Within SevenNet-0 (machine-learned potential), hexagonal GdAgSi (P-62m, No. 189) is found to have a B0 of 86 GPa.
Within GGA-PBEsol, cubic double perovskite Sr2CrNbO6 (remark: not the ground state) is found to have a B0 of 182 GPa.
Within PET-OMat-S (machine-learned potential), chalcopyrite ZnGeP2 is found to have a B0 of 74 GPa. In the lab, it shows a bulk modulus of 79 GPa (energy-dispersive x-ray diffraction in a diamond anvil cell).
Within GGA-PBEsol, monoclinic Fe2Co3Pt2 (C2/m, No. 12) is found to have a B0 of 227 GPa.
PtI2Br (C2/c) was studied in PET-OMat-S+D3(BJ) (machine-learned potential), where its B0 equals 23 GPa.
Within GGA-PBEsol, scheelite-type SrCrO4 is found to have a B0 of 76 GPa.
orthorhombic Mg3TaTi2Os6 (Cmmm, No. 65) was studied in r²SCAN, where its B0 equals 196 GPa.
Within MACE-MPA-0 (machine-learned potential), rhombohedral MgYAu4Zn2 (R-3m, No. 166) is found to have a B0 of 72 GPa.
Within PET-MAD-S 1.6 (machine-learned potential), tetragonal MgBePb2As4 (I-4, No. 82) is found to have a B0 of 53 GPa.
Within HSE, cubic Ba3SrPo4 (Pm-3m, No. 221) is found to have a B0 of 28 GPa.
Within r²SCAN, SnGe5Si2 (I-4) is found to have a B0 of 73 GPa.
Within SevenNet-0 (machine-learned potential), orthorhombic Ta2NiPd3Au2 (C222, No. 21) is found to have a B0 of 210 GPa.
tetragonal TiPtO4 (I41md, No. 109) was studied in MACE-MPA-0+D3(BJ) (machine-learned potential), where its B0 equals 221 GPa.
Within PET-OMAD-S (machine-learned potential), hexagonal LaAuSi (P63/mmc, No. 194) is found to have a B0 of 87 GPa.
orthorhombic CsAsS3 (Immm, No. 71) was studied in GGA-PBEsol, where its B0 equals 9 GPa.
Within GGA-PBEsol, Cd3ZnTeSe3 (Cm) is found to have a B0 of 52 GPa.
tetragonal Y4Ni8AlGaGe6 (I-42m, No. 121) was studied in PET-OMat-S (machine-learned potential), where its B0 equals 121 GPa.
KC2N2Br (C2/m) was studied in r²SCAN, where its B0 equals 13 GPa.
LaPt4Pd (P6/mmm) was studied in GGA-PBEsol, where its B0 equals 194 GPa.
Within SevenNet-0 (machine-learned potential), rhombohedral IrPt2AgO6 (R3, No. 146) is found to have a B0 of 125 GPa.
Within GGA-PBEsol, monoclinic CoNiInSb (P21, No. 4) is found to have a B0 of 134 GPa.
tetragonal La4PSe2S (I4/mmm, No. 139) was studied in r²SCAN, where its B0 equals 76 GPa.
Within PET-OMat-S+D3(BJ) (machine-learned potential), orthorhombic Cs2PdH2 (Pnnm, No. 58) is found to have a B0 of 12 GPa.
tetragonal TiSiC2 (P-4m2, No. 115) was studied in SOGGA, where its B0 equals 192 GPa.